Simulation summary

## orthorhombic Rh$_3$Co$_4$Pt in Pmm2
GGA-PBEsol results
density of states N(E) averaged over approximately E$_F$ ± 0.2 eV: 1.192 states/eV per atom
degree of spin polarisation around E$_F$: -11.57 %
highest spin magnetic moment among all atomic sites: 1.798 μ_B

## AuGa in Pnma
GGA-PBEsol results
cell volume per atom: 17 Å^3/atom
observed: volume = 17.14 Å³/atom (diffraction)

## rhombohedral Sr$_2$BaAsPO$_8$ in R3m
mBJ results
average electron effective mass: 0.58 m₀

## triclinic Cd$_2$Mn$_2$SSe$_3$ in P1, +2.4% uniaxial strain along [001], other dimensions held
GGA-PBEsol results
direction-averaged hole mass m$_h$ (harmonic mean): 0.652 m₀
highest spin magnetic moment among all atomic sites: 4.166 μ_B
strain energy: 3.124 meV atom⁻¹
uniaxial stress (tension positive): 1.737 GPa

## trigonal PtAg$_2$CuIn$_2$ in P3m1
r²SCAN results
E$_f$: -0.1 eV atom⁻¹

## monoclinic SnTaPt$_2$Se$_8$ in P2/m
GGA-PBEsol results
remark: doubtful: it includes the strain energy of another functional's geometry
E$_f$: -0.4 eV atom⁻¹

## trigonal Ru$_2$IrO$_6$ in P$\bar{3}$m1
GGA-PBEsol results
remark: without LO-TO splitting
maximum zone-center phonon frequency (no LO-TO splitting): 599 cm^-1

## monoclinic C$_6$H$_3$Cl$_2$NO$_2$ in P2$_1$/m, at 6 GPa
rVV10 results
remark: without LO-TO splitting
maximum zone-center phonon frequency (no LO-TO splitting): 3205 cm^-1

## monoclinic RbSc$_5$Te$_4$Se$_4$ in Cm, +2.4% biaxial strain in the (001) plane
HSE results
calculated bandgap: 1.5 eV

## cubic Pt$_7$Pd in Fm$\bar{3}$m, +0.75% biaxial strain in the (001) plane
LAK results
density of states N(E) averaged over approximately E$_F$ ± 0.2 eV: 1.835 states/eV per atom

## Cu3AsSe4 in P-43m
HSEsol results
calculated bandgap: 0.0 eV
observed: Cu3AsSe4 (I-42m): band gap = 0.88 eV (298 K)

## monoclinic SrSbO$_3$ in C2/m, on the lattice of SrBiO3
r²SCAN results
lowest photon energy hν with α ≥ 10 μm⁻¹: 2.161 eV
optical reflectance for 589 nm light: 27.75 %
n at 589 nm: 3.195
589 nm extinction coefficient: 0.302
n at 193 nm: 1.940
193 nm extinction coefficient: 1.170

## rhombohedral KBe$_4$As$_2$P in R$\bar{3}$m, on the lattice of RbBe4As2P
r²SCAN results
calculated E$_g$ (direct): 1.246 eV

## trigonal ZrNbSe$_2$Te$_2$ in P3m1
rVV10 results
cell volume per atom: 27 Å^3/atom

## cinnabar-type HgSe in P3221, at 0.5 GPa
HSE results
calculated bandgap: 1.4 eV
observed: HgSe (F-43m) at ambient pressure: band gap = 0.0 eV (zero-gap material)

## tetragonal Re$_2$IrNi$_3$Ga$_2$ in P$\bar{4}$m2
GGA-PBEsol results
density of states N(E) averaged over approximately E$_F$ ± 0.2 eV: 0.992 states/eV per atom
G$_{Hill}$: 68.25 GPa
Hill-averaged Young's modulus: 188.2 GPa
c$_{11}$: 302.4 GPa
c$_{12}$: 249.6 GPa
c$_{13}$: 223.2 GPa

## ZrTiN2 in P2/m
HSE results
density of states N(E) averaged over approximately E$_F$ ± 0.4 eV: 0.359 states/eV per atom

## orthorhombic YbI$_2$ in Pnnm
r2SCANh results
lowest photon energy hν with α ≥ 10 μm⁻¹: 5.620 eV
optical reflectance for 589 nm light: 10.60 %
n at 589 nm: 1.965
589 nm extinction coefficient: 0.000
n at 193 nm: 2.701
193 nm extinction coefficient: 1.070

## vacancy-ordered double perovskite Rb$_2$SnCl$_6$
GGA-PBEsol results
ρ: 3.272 g/cm^3
avg. NN distance r$_{NN}$: 2.691 Å
lattice constant a: 10.07 Å
mean Rb-site bond distance (CN = 12): 3.559 Å
observed: a = 10.12 Å (K2PtCl6 type (J11))

## Ca2PtCuAl4 in Amm2
GGA-PBEsol results
remark: without LO-TO splitting
maximum zone-center phonon frequency (no LO-TO splitting): 337 cm^-1

## monoclinic Al$_2$SeSCl$_2$ in Pm, +2.4% uniaxial strain along [010]
MN12-SX results
calculated bandgap: 4.7 eV

## YSc2InAs in P4/mmm
r²SCAN results
ρ: 4.558 g/cm^3
avg. NN distance r$_{NN}$: 2.750 Å
lattice constant a: 5.024 Å
c-axis length: 5.319 Å
mean As-site bond distance (CN = 6): 2.561 Å

## orthorhombic NbVO$_4$ in Pmc2$_1$
LDA results
calculated bandgap: 0.0 eV

## hexagonal MoCu$_5$ in P$\bar{6}$2m, on the lattice of MoPd5
MS-B86bl results
calculated bandgap: 0.0 eV